Simulation summary

Compound & Symmetry & measured & Method & Atomic volume [Å3/atom] \\
\hline
RbCrF$_6$ & R$\bar{3}$ & - & r²SCAN+U & 15 \\
Mo$_3$Mn & Pm$\bar{3}$n & - & r2SCAN meta-GGA & 15 \\
CaNi$_2$Ga$_3$ & Cmcm & - & r2SCAN meta-GGA & 16 \\
Mg & R$\bar{3}$m & Mg (P63/mmc): volume = 23.24 Å³/atom (diffraction) & r2SCAN meta-GGA & 23 \\